Simulation summary

We ran HSE06@PBE on LiNbO2 (lithium niobite) (#194) and found that its calculated lowest direct band-gap energy E_dir is 2.430 eV. When the (110) surface of chalcopyrite MgSiAs2 (I-42d) (6.3 Å film) is calculated with HSEsol, the calculated lowest direct band-gap energy E_dir is 0.917 eV. In experiments on bulk MgSiAs2 (I-42d), the optical gap is 1.83 eV (at an unstated temperature). When the (010) facet of ScCu3In2O6 (#12) (9.8 Å film) is calculated with PBE+U, the calculated lowest direct band-gap energy E_dir is 0.874 eV. We ran DFT (LDA) on a 2D form of Bi2Sb2Se3Te3 (#6) (1 layer) and found that its calculated lowest direct band-gap energy E_dir is 0.727 eV. When a 2D form of InGaSSe (#160) (2 layers) is calculated with r²SCAN+D4, the calculated lowest direct band-gap energy E_dir is 1.611 eV. When a sheet of NbOI2 (C2) (1 layer) is calculated with r²SCAN+D3(BJ), the calculated lowest direct band-gap energy E_dir is 1.222 eV. We ran PBE0@PBE on the (001) surface of GeSiO4 (P21/c) (9.3 Å film) and found that its calculated lowest direct band-gap energy E_dir is 5.270 eV. When the (11-20) facet of Sn2CGe (#156) (7.9 Å film) is calculated with DFT (PBE), the calculated lowest direct band-gap energy E_dir is 0.607 eV. We ran vdW-DF-cx on the (100) facet of Ga2AlAs2Sb (#119) (6.3 Å film) (remark: doubtful: the gap is so narrow that the bands may be crossed or inverted) and found that its calculated lowest direct band-gap energy E_dir is 0.649 eV. When the (110) facet of anatase hafnium(IV) oxide (#141) (4.2 Å film) is calculated with BLYP, the calculated lowest direct band-gap energy E_dir is 2.893 eV. In experiments on bulk HfO2 (monoclinic, P21/c), the smallest direct gap is 5.61 eV (powder, 300 K, diffuse reflectance). We ran hybrid DFT (HSE06) on TiSi3C4 (#156) and found that its calculated lowest direct band-gap energy E_dir is 2.187 eV. When Ge2Si3 (#12) is calculated with PBE0@PBE, the calculated lowest direct band-gap energy E_dir is 2.030 eV. We ran HSE06@PBE on a 2D form of Ge2Sb2S5 (#164) (1 layer) and found that its calculated lowest direct band-gap energy E_dir is 0.969 eV. We ran DFT (PBE) on a film, in (110) orientation, of GaSb (gallium(III) antimonide) (about 9 Å thick, with P for the outermost Sb) and found that its calculated lowest direct band-gap energy E_dir is 0.478 eV. We ran PBE0@PBE on the (11-20) surface of GaAlN2 (P3m1) (6.3 Å film) and found that its calculated lowest direct band-gap energy E_dir is 4.259 eV. We ran B3LYP+D4 on the (10-10) facet of 2H delafossite copper(I) gallium oxide (5.1 Å film) and found that its calculated lowest direct band-gap energy E_dir is 3.423 eV. Experimentally, bulk CuGaO2 (Pna21) has a band gap of 1.47 eV (powder, diffuse reflectance absorption edge).